r2SCAN meta-GGA run on Fe6Ga2Al (space group C2/m), (100) surface, 7.9 Å film finished: largest atomic spin magnetic moment = 3.153 μ_B
GGA-PBEsol run on EuHBr (space group P4/nmm), (100) surface, 10.1 Å thick film finished: largest atomic spin magnetic moment = 6.739 μ_B
HSE06 hybrid DFT run on RbNaCdO₂ (space group C2/c) finished: calculated direct band gap = 2.556 eV
GGA-PBEsol run on Li₂O (space group P4₂/mnm), (001) surface, 13.8 Å thick film finished: calculated bandgap energy = 3.09 eV; vs lab value: bulk Li2O (Fm-3m): optical gap 6.6 eV (optical absorption)
HSE06 hybrid DFT run on ScIn2AlN4 (space group I-4), (100) surface, 4.8 Å film finished: electron affinity (EA) = 3.36 eV
HSE06 hybrid DFT run on EuPd₃ (space group Pm-3m), (111) surface, 4.7 Å thick film finished: magnetic moment per atom = 1.77 μB per atom
r2SCAN meta-GGA run on scheelite HfGeO₄, Mg_Hf, 1 out of 4 finished: length of lattice vector a = 4.856 Å, lattice parameter c = 10.56 Å, average distance from the dopant site to its 8 nearest neighbors = 2.239 Å, relative change in volume per atom = 0.456 %
r2SCAN meta-GGA run on Cs₂AuCdO (space group P-1), neutral Va_Cd, cell size N_atoms = 30 finished: avg. 1NN radial relaxation around the defect (+ outward, − inward) = 0.455 Å, largest host-atom relaxation distance = 0.501 Å
r²SCAN+SOC run on MgZnIn (space group P-6m2) finished: atomic volume = 20.4 Å3/atom
r2SCAN meta-GGA run on MgY₂Sc (space group P4/mmm), (110) surface, 9.9 Å thick film finished: surface energy per unit area = 1.02 J m-2
r2SCAN meta-GGA run on Li4TeO5 (space group P-1), F substituting for O (site 5 of 5), 1 in 20 finished: total magnetic moment per cell = 1 μ_B, largest atomic spin magnetic moment = 0.200 μ_B
SevenNet-l3i5 (machine-learned potential) run on Co₄NiCu (space group R3), neutral Cᵢ, 24-atom supercell, elemental reference states finished: defect formation enthalpy ΔHf = 0.88 eV